Task: estimate the LDA result for O6 Pb1 Sr1 Ti2 in Fm-3m.
Answer: Poisson's ratio (Hill average) 0.264, longitudinal speed of sound in a polycrystal 7.162 km/s, transverse speed of sound in a polycrystal 4.059 km/s and elastic Debye temperature 592.8 K

Q: What does PBE give for Pb4SSe3 in Pmm2 (remark: doubtful: the gap is so narrow that the bands may be inverted)?
A: The hole mass (harmonic mean over directions) is 0.118 m_e.

Q: What does PBE+D3(BJ) give for tetragonal strontium tin oxide (remark: doubtful: it includes the strain energy of another functional's geometry)?
A: The formation energy is -2.3 eV per atom.

Q: What does PBE give for vacancy-ordered double perovskite Cs2PbCl6 in Fm-3m?
A: The lowest optical phonon at the zone centre (negative if imaginary) is 33.97 cm⁻¹, the mean electronic relative permittivity is 2.960, the long-wavelength refractive index (mean over directions) is 1.720 and the birefringence (extraordinary less ordinary index) is 0.000.

Q: What does PBEsol give for fcc lanthanum metal in Fm-3m?
A: The density is 6.845 g/cm³, the mean distance to the nearest neighbour is 3.625 Å, the lattice constant a is 5.127 Å and the mean distance from the La site to its 12 nearest neighbours is 3.625 Å.
As measured, it has a density of 6.186 g/cm³ (fcc) and a = 5.303 Å (β (ccp)).

Q: What does PBE give for ordered Ga0.75Al0.25P0.25As0.75 in Amm2 (-0.8% axial strain in the [010] direction)?
A: The hole mass (harmonic mean over directions) is 0.126 m_e, the energy relative to the unstrained cell is 0.554 meV/atom and the uniaxial stress, positive in tension is -0.898 GPa.

Task: estimate the PET-OMat-S (machine-learned potential) result for B1 Co1 N2 in P-6m2 (remark: doubtful: it includes the strain energy of another functional's geometry).
Answer: formation energy 0.1 eV per atom

Task: estimate the SCAN result for cubic perovskite barium metatitanate (+2.4% biaxial strain parallel to (001)) (remark: doubtful).
Answer: hole mass (harmonic mean over directions) 1.229 m_e

Q: What does r2SCAN give for 4H-zinc monosulfide in P63mc (relaxed from P63mc polymorph 2)?
A: The energy relative to the P63mc (form 1) structure is 0.87 meV/atom.

Q: What does PBEsol give for cubic Y2O3 in Ia-3?
A: The volume is 15 Å³ per atom.
As measured, it has a volume of 14.89 Å³/atom (diffraction).

Task: estimate the PBE+D3(BJ) result for Mo2 S6 W1 in Cm.
Answer: calculated smallest direct gap 1.252 eV

Task: estimate the PBEsol result for Al3 As1 P2 in Imm2 (-2.25% [001] uniaxial strain, lateral dimensions fixed).
Answer: mean distance to the nearest neighbour 2.364 Å, shortest distance from P to its first shell of neighbours 2.352 Å and longest distance from P to its first shell of neighbours 2.361 Å

Q: What does PBEsol give for Pb2ZrTiO6 in P4mm (-1.2% biaxial strain in the (100) plane)?
A: The volume is 13 Å³ per atom.

Q: What does r2SCAN give for F7 Fe2 Rb3 in I4/mmm?
A: The largest spin moment on one atom is 3.670 μB.

Task: estimate the vdW-DF-cx result for zincblende hafnium(III) nitride.
Answer: density of states at the Fermi level 0.319 states/eV per atom and energy relative to the P63/mmc structure 350.9 meV/atom

Task: estimate the AM05 result for Cu6 S5 Se1 in Cm.
Answer: volume 17 Å³ per atom

Q: What does LDA give for Hf1 S1 Se1 in P3m1?
A: The calculated band gap is 0.4 eV.

Q: What does PBEsol give for Ag1 Br2 In1 in P-3m1 (+4.5% biaxial strain parallel to (0001))?
A: The calculated smallest direct gap is 1.391 eV.

Task: estimate the HSE06@PBE result for Al2PAs in R3m (+1.5% uniaxial strain along [0001]).
Answer: calculated band gap 2.0 eV

Task: estimate the SevenNet-0 (machine-learned potential) result for Li2 Nb1 Os1 S6 in R3.
Answer: lowest optical phonon at the zone centre (negative if imaginary) 67.94 cm⁻¹

Q: What does PBEsol give for C1 Na2 Se1 Zn2 in P4mm (+1.5% axial strain in the [110] direction)?
A: The energy relative to the unstrained cell is 0.945 meV/atom and the uniaxial stress, positive in tension is 1.190 GPa.

Task: estimate the WC result for Fe3Al (triiron aluminide) in Fm-3m.
Answer: density of states within about 0.2 eV of the Fermi level 0.898 states/eV per atom, mean Fermi velocity 2.464 10⁵ m/s, spin polarisation near the Fermi level -43.79 % and largest spin moment on one atom 2.376 μB
Experimentally, it has an ordered moment of 2.16 μB (DO3, for Fe, 298 K, Fe_II site (8 Fe neighbours), spin moment, neutron diffraction).

Q: What does PBE give for wurtzite cadmium(II) selenide in P63mc?
A: The volume is 30 Å³ per atom.
Experiment gives it a volume of 28.05 Å³/atom (diffraction).

Q: What does PBEsol give for ordered Pt2Ge0.75Si0.25 in P-6m2?
A: The volume is 15 Å³ per atom.

Q: What does r2SCAN give for Na2TaNbO6 in P4/m (remark: doubtful: it includes the strain energy of another functional's geometry)?
A: The formation energy is -2.8 eV per atom.

Q: What does PBEsol give for spinel zinc indate (remark: without LO-TO splitting)?
A: The highest zone-center phonon is 575 cm⁻¹.

Task: estimate the PBE result for a sheet of WMoS4.
Answer: calculated smallest direct gap 1.702 eV

Q: What does PBEsol give for Hg2AsI in R3m (-1.6% biaxial strain in the (0001) plane)?
A: The density of states within about 0.2 eV of the Fermi level is 0.106 states/eV per atom, the energy relative to the unstrained cell is 4.993 meV/atom and the mean in-plane stress, positive in tension is -1.529 GPa.

Task: estimate the PET-OMat-S (machine-learned potential) result for C1 Co3 Fe3 Ga2 in P4mm (external pressure of 6 GPa).
Answer: volume 11 Å³ per atom

Q: What does PBEsol give for Hf1 In2 Mg1 O6 in P-3m1 (+2.25% axial strain in the [11-20] direction)?
A: The energy relative to the unstrained cell is 2.300 meV/atom and the uniaxial stress, positive in tension is 2.626 GPa.

Q: What does LDA give for Ga1 N3 Sc2 in C2/m (using the Sc2AlN3 cell parameters)?
A: The mean distance to the nearest neighbour is 2.121 Å and the mean distance from the Ga site to its 6 nearest neighbours is 2.131 Å.

Q: What does GW (G₀W₀@PBEsol) give for Al1 B1 Ga2 N4 in P3m1 (external pressure of 8 GPa)?
A: The calculated band gap is 4.7 eV.